Crystal & Space group & Case & lab value & Method & Remark & Result \\
\hline
magnesium silver indium selenide Mg2AgInSe4 & I-42m & Au substituting for Mg, with 25% gold & - & HSE06 & - & calculated widest DOS gap near the Fermi level EF 1.216 eV; calculated E_gap (HOMO-LUMO) 0.000 eV \\
Mo3RuN4 & P-6m2 & - & - & PET-OMat-S (machine-learned potential) & - & compression modulus 322 GPa \\
nickel boride Ni3B & I-4 & - & - & PBEsol & - & lowest optical phonon frequency at Γ (imaginary shown as negative) 57.98 1/cm \\
uranium copper silicide UCu2Si2 & I4/mmm & (1 0 0)-oriented surface, film thickness 3.9 Å & bulk UCu2Si2 (I4/mmm): band gap = 0 eV (a metal, no gap) & PBEsol+SOC & - & calculated VBM–CBM gap 0.0 eV \\
scandium manganese gallium carbide Sc2MnGaC & C2/m & - & - & r2SCAN & - & V/N 15 Å³ per atom \\
niobium nickel germanide NbNiGe & Pnma & (1 0 0)-oriented surface, film thickness 6.2 Å & - & HSE06 & - & calculated VBM–CBM gap 0.0 eV \\
barium tantalum oxide BaTa5O8 & P4/m & neutral interstitial N atom, 28-atom supercell, referenced to the pure elements & - & SevenNet-l3i5 (machine-learned potential) & - & energy of formation -0.3 eV \\
niobium silicide NbSi2 & P3112 & - & - & r2SCAN & - & DOS within ~0.4 eV of EF 0.302 states/eV per atom \\
Ag2ZnSnS4 & I-42m & W substituting for Sn, 1 in 4 & - & r2SCAN & - & a 5.480 Å; c lattice constant 12.10 Å; average nearest-neighbor distance at the 4-coordinate dopant site 2.297 Å; change in average atomic volume -0.977 % \\
RuPt2NiAl4 & I4/mmm & Au substituting for Ni, 1 in 4 & - & PBEsol & - & DOS within ~0.4 eV of EF 0.334 states/eV per atom \\
1T-PtS2 & - & vanadium substituting for Pt, with 25% vanadium & - & GAM & doubtful: the moment doesn't fit the electron count, so bands are partly filled on this k-mesh & total spin magnetic moment of the cell 1.19 μ_B; maximum local spin moment 1.606 μ_B \\
K2ScRuO6 & Fm-3m & neutral Sc-on-Ru antisite, 40-atom cell, from the pure elements & - & r2SCAN & - & energy of formation -0.8 eV \\
Cs-Rb-Mg-Sn compound CsRbMgSn & Amm2 & neutral Mg-on-Sn antisite defect (site 1 of 2), 32-atom supercell, referenced to the pure elements & - & r2SCAN+D3(BJ) & - & energy of formation 2.2 eV \\
Ca-Mg-Cu-Sn compound Ca2MgCu3Sn4 & C222 & Hf substituting for Ca, 1 out of 6 & - & optPBE-vdW & doubtful: it includes the strain energy of another functional's geometry & substitution energy E_sub 2.1 eV \\
Sr3SiO5 & P4/ncc & - & - & r2SCAN+D4 & - & calculated widest DOS gap near the Fermi level EF 4.708 eV; calculated E_gap (HOMO-LUMO) 4.708 eV \\
ordered In0.5Ga0.5Se0.875Te0.125 & P1 & neutral Ga monovacancy (site 2 of 4), periodic cell with 32 atoms & - & r2SCAN+rVV10 & - & total spin magnetic moment of the cell 0.996 μ_B; maximum local spin moment 0.125 μ_B \\